First-principles data

Calculations on carlfriesite (CaTe3O8) with HSE06 yield a volume of 13.6 Å^3/atom. Measurements on CaTe3O8 (C2/c) find a volume of 13.37 Å³/atom (diffraction).
With r2SCAN, we obtain for YPd7Au4 in P4/mmm a volume of 16.5 Å^3/atom.
With r2SCAN, we obtain for Sc3Zr2Sb3 in P6_3/mcm, #193 a volume of 22.9 Å^3/atom.
Calculations on Ta3AlC in Cmcm, #63 with PBEsol yield a volume of 14.6 Å^3/atom.
Calculations on Sr8Pt8Te8SO47 in P1, #1 with r²SCANh yield a volume of 14.3 Å^3/atom.
With r2SCAN, we obtain for W3Al4Ge2 in C2, #5 a volume of 15.0 Å^3/atom.
With r²SCAN+rVV10, we obtain for Rb4SeBr2 in I4_1/amd, #141 a volume of 41.4 Å^3/atom.
With r2SCAN, we obtain for Cs2SrTe2 in Ibam, #72 (no spin) a volume of 54.4 Å^3/atom.
With r2SCAN, we obtain for alpha-potassium tetrabromozincate a volume of 33.6 Å^3/atom. In the lab, it shows a volume of 33.26 Å³/atom (291 K, diffraction).
With r²SCANh, we obtain for Ca4Ta6O19 in I23, #197 a volume of 13.6 Å^3/atom.
Calculations on ScAl2Ge2 in P-3m1, #164 with r2SCAN yield a volume of 19.2 Å^3/atom.
With HSE06, we obtain for BaGdO3 in R-3c, #167 a volume of 16.8 Å^3/atom.
With r²SCAN+rVV10, we obtain for Sc3TlN in Pm-3m, #221 a volume of 17.5 Å^3/atom.
With HSEsol, we obtain for Bi2NiO6 in P4_2/mnm, #136 a volume of 12.1 Å^3/atom.
Calculations on scheelite-type calcium molybdate with r²SCANh yield a volume of 12.9 Å^3/atom. Measurements on CaMoO4 (I41/a) find a volume of 12.98 Å³/atom (diffraction).
Calculations on CsCuMgS2 in Cmme with HSE06 yield a volume of 26.6 Å^3/atom.
Calculations on In8GeSi7O28 in Cm, #8 with r²SCANh yield a volume of 12.0 Å^3/atom.
Calculations on Cu2CdO4 in I4_1/a, #88 with r²SCANh yield a volume of 10.6 Å^3/atom.
With r²SCAN+rVV10, we obtain for CaTeO4 in Pbcn a volume of 13.7 Å^3/atom. In the lab, CaTeO4 (Pna21) shows a volume of 16.87 Å³/atom (293 K, diffraction).
Calculations on H-type lanthanum disilicate in P-1, #2 with SCAN yield a volume of 13.1 Å^3/atom. In the lab, it shows a volume of 13.17 Å³/atom (diffraction).
With r²SCANh, we obtain for Pb16HfTi7O32 in Cm, #8 (no spin) a volume of 18.0 Å^3/atom.
With r²SCAN+rVV10, we obtain for Hg3BeTe4 in P-43m, #215 a volume of 31.2 Å^3/atom.
With r2SCAN, we obtain for PaIr3 in Pm-3m, #221 a volume of 16.8 Å^3/atom. In experiments on PaIr3 (Pm-3m), the volume is 16.57 Å³/atom (diffraction).
With r²SCAN+rVV10, we obtain for Zr2InN MAX phase a volume of 17.4 Å^3/atom.
With r²SCAN+rVV10, we obtain for Ga2SbSe in P4/mmm, #123 a volume of 21.8 Å^3/atom.
Calculations on C16 copper dialuminide with revTPSS yield a volume of 14.4 Å^3/atom. Measurements on CuAl2 (I4/mcm) find a volume of 14.96 Å³/atom (diffraction).
Calculations on Mg2AlO2(BO3) in Pbam, #55 (no spin) with r2SCAN yield a volume of 9.0 Å^3/atom.
With r2SCAN, we obtain for ZrOsAs in Pnma a volume of 16.6 Å^3/atom.
With r²SCAN+U, we obtain for SrV6O11 in Ama2, #40 a volume of 10.6 Å^3/atom. Experiment gives SrV6O11 (P63/mmc) a volume of 10.70 Å³/atom (diffraction).
With r2SCAN, we obtain for Ti8W56Ga in R3m, #160 (no spin) a volume of 15.9 Å^3/atom.
Calculations on In2V2O7 in C2/m, #12 with r2SCAN yield a volume of 13.3 Å^3/atom.
Calculations on orthorhombic perovskite calcium zirconate with r2SCAN yield a volume of 12.9 Å^3/atom. As measured, CaZrO3 (Pnma) has a volume of 12.87 Å³/atom (diffraction).